Calculated properties

Crystal & Symmetry & Case & Functional & Remark & Result & observed \\
\hline
CsRbCdSnTe$_{4}$ & P$\bar{4}$2c & - & HSE06 & - & computed minimum vertical gap between the valence and conduction bands 1.56 eV; computed E$_{g}$ (with SOC) 1.28 eV & - \\
Si(SeO$_{3}$)$_{2}$ & P$\bar{3}$ & - & r2SCAN & - & magnetic moment 0.00 μB per atom & - \\
PbInTeI & R3m & - & r2SCAN+rVV10 & - & mass density 6.46 g cm⁻³; E$_{hull}$ (compound itself excluded from the hull) 36 meV atom⁻¹; atomisation energy per atom 2.88 eV atom⁻¹ & - \\
NiO$_{2}$ (nickel(IV) oxide) & Pnma & temperature: 300 & r2SCAN+U & - & lattice thermal conductivity along the most conductive direction at 300 K (BTE, r2SCAN+U) 143.86 W/m-K; r2SCAN+U BTE mean phonon thermal conductivity at 300 K neglecting phonon-isotope scattering 84.98 W/m-K; Γ$_{4ph}$/Γ$_{total}$ of heat-carrying phonons at 300 K (r2SCAN+U, BTE) 1.9 %; phonon mean free path at 50% cumulative lattice thermal conductivity at 300 K (BTE, r2SCAN+U) 109.3 nm; κ$_{L}$ along a at 300 K (BTE, r2SCAN+U) 32.94 W/m-K; lattice contribution to the thermal conductivity along b at 300 K (Peierls–Boltzmann equation, r2SCAN with a Hubbard U correction) 59.09 W/m-K & - \\
Si$_{3}$H$_{4}$ & P2$_{1}$ & spin-paired calculation & r2SCAN & - & computed band gap 2.00 eV & - \\
ZrTaSiBO$_{8}$ & I$\bar{4}$m2 & - & r2SCAN & - & modulus of rigidity (G) 127 GPa; Young's modulus 327 GPa & - \\
K$_{2}$InGaSn$_{4}$ & P2$_{1}$2$_{1}$2$_{1}$ & - & r2SCAN's bands fitted to HSE06's (with spin-orbit coupling) & - & bandgap of the input band structure (HSE06 with SOC) 0.82 eV & - \\
BaLaMoTcO$_{6}$ & Pc & - & r2SCAN+U & - & ΔE$_{f}$ -2.71 eV atom⁻¹ & - \\
BaAl4Se7 & Pc & - & HSEsol & - & computed minimum vertical gap between the valence and conduction bands 3.37 eV; computed E$_{g}$ (with SOC) 3.30 eV; mass density 4.27 g cm⁻³; E$_{hull}$ (compound itself excluded from the hull) 29 meV atom⁻¹ & - \\
antiperovskite Sc$_{3}$InB & - & spin-orbit: if heavy & r2SCAN & - & logarithmic average phonon frequency ω$_{log}$ in r2SCAN, including any spin-orbit correction 21.7 meV; London magnetic penetration depth of the defect-free crystal (r2SCAN plus any SOC correction) 89 nm; clean-limit coherence length (r2SCAN, with any SOC correction) 60 nm; relative spread of the superconducting gap over the Fermi surface (r2SCAN, with any SOC correction) 48 %; r2SCAN λ⟨ω²⟩ with spin-orbit correction where applied 603 meV² & - \\
Ti$_{4}$Pd$_{5}$Sb$_{5}$ & I$\bar{4}$ & - & r2SCAN & - & mass density 7.58 g cm⁻³; E$_{hull}$ (compound itself excluded from the hull) 13 meV atom⁻¹; atomisation energy per atom 4.35 eV atom⁻¹; Fermi-level density of states 0.60 per eV per atom & - \\
Zn$_{7}$Ga$_{24}$O$_{4}$N$_{26}$ & Imm2 & - & r2SCAN, harmonic & - & r2SCAN-calculated lowest optical vibrational frequency at Γ (minus sign for imaginary modes) 48 cm-1; r2SCAN maximum zone-center phonon frequency without the nonanalytic correction 795 cm-1; lowest cell-doubling phonon frequency (r2SCAN, negative if imaginary) 4 cm-1; r²SCAN minimum phonon frequency (negative if imaginary, otherwise set to 0) 0 cm-1; highest r2SCAN phonon frequency 800 cm-1; r2SCAN phonon frequency averaged over all modes 397 cm-1 & - \\
Sc$_{2}$SbTe & P4/mmm & - & r2SCAN+rVV10 & - & modulus of rigidity (G) 43 GPa; Young's modulus 107 GPa & - \\
SrCaNi$_{2}$H$_{6}$ & Fm$\bar{3}$m & - & PBEsol & - & magnetic moment 0.00 μB per atom & - \\
HfO$_{2}$ (hafnium(IV) oxide) & Pca2$_{1}$ & - & Boltzmann equation in r2SCAN & - & relative coherence contribution to the lattice thermal conductivity at 300 K (BTE, r2SCAN) 3.39 %; ratio of maximum to minimum directional lattice thermal conductivity at 300 K from the Boltzmann transport equation with the r2SCAN functional 1.20; r2SCAN phonon thermal conductivity κ$_{ph}$ in the direction of poorest heat conduction at 300 K 10.3 W/m-K; r2SCAN BTE mode-averaged phonon linewidth normalized by frequency at 300 K 1.66 %; mean κ$_{lat}$ at T = 300 K obtained by solving the phonon Boltzmann equation with r2SCAN force constants 11.02 W/m-K & HfO2 (phase not stated): thermal conductivity 1.7 W/(m K) (typical insulator ceramic) \\
Gd$_{2}$W$_{3}$O$_{12}$ (gadolinium tungstate) & Pbcn & - & r2SCAN & the magnetic order is undecided & site magnetic moment (max.) 6.86 μ_B; magnetic polarization J 0.00 T; ferromagnetic stabilization energy relative to the lowest competing magnetic order 0.0 meV per magnetic atom & - \\
La$_{3}$Cu$_{3}$BiSb$_{3}$ & R3c & - & HSE06 & - & computed minimum vertical gap between the valence and conduction bands 0.53 eV; mass density 8.03 g cm⁻³; E$_{hull}$ (compound itself excluded from the hull) 1 meV atom⁻¹ & - \\
LiNi$_{2}$H$_{4}$ & Cmcm & spin-orbit: if heavy & isotropic Eliashberg theory in r2SCAN & - & isotropic Eliashberg T$_{c}$ (r2SCAN, SOC-corrected where applicable) 0.0 K & - \\
HfGeSi & Cmcm & - & optB86b-vdW & - & ΔE$_{f}$ -0.54 eV atom⁻¹ & - \\
CoAsTe & P2$_{1}$/c & - & r2SCAN+rVV10 & - & ΔE$_{f}$ -0.25 eV atom⁻¹ & - \\
Nd$_{3}$In$_{2}$Al$_{3}$O$_{12}$ & Ia$\bar{3}$d & - & r2SCAN & - & cell volume per atom 12.8 Å³/atom & - \\
Cd$_{4}$OS$_{3}$ & Pmn2$_{1}$ & - & HSE06 with spin-orbit coupling where it matters, at 300 K & - & m*$_{DOS}$,h (HSE06) 1.38 m_0; m*$_{DOS}$,e (HSE06) 0.17 m_0 & - \\
ZrNb13N & P4/mmm & - & r2SCAN & - & ΔE$_{f}$ -0.24 eV atom⁻¹ & - \\
RuP$_{4}$ (ruthenium tetraphosphide) & C2/c & - & r2SCAN & - & cell volume per atom 15.5 Å³/atom & RuP4 (P-1): volume 15.44 Å³/atom (diffraction) \\
Rh$_{2}$Ge & Fm$\bar{3}$m & - & r2SCAN & - & ΔE$_{f}$ -0.39 eV atom⁻¹ & - \\
Zr$_{2}$CH$_{2}$ & P$\bar{3}$m1 & - & r2SCAN & - & cell volume per atom 10.7 Å³/atom & - \\
Nd$_{2}$B$_{5}$C$_{3}$ & Amm2 & - & r2SCAN & 4f moments left out & magnetic moment 0.00 μB per atom & - \\
BaSnIr$_{2}$O$_{6}$ & Cmcm & - & HSE06 & - & magnetic moment 0.00 μB per atom & - \\
MgWMo$_{2}$N$_{6}$ & R3m & - & r2SCANh & - & cell volume per atom 9.4 Å³/atom & - \\
CsFeO$_{2}$ & I$\bar{4}$2d & - & r2SCAN+U & - & magnetic moment 0.00 μB per atom & - \\
ScTi$_{6}$B$_{4}$N$_{5}$ & R3m & - & PBEsol & - & mass density 5.06 g cm⁻³; E$_{hull}$ (compound itself excluded from the hull) 19 meV atom⁻¹; Fermi-level density of states 0.26 per eV per atom & - \\
Sr$_{4}$TiMo$_{3}$O$_{12}$ & P4/mmm & - & r2SCAN & - & ΔE$_{f}$ -2.84 eV atom⁻¹ & - \\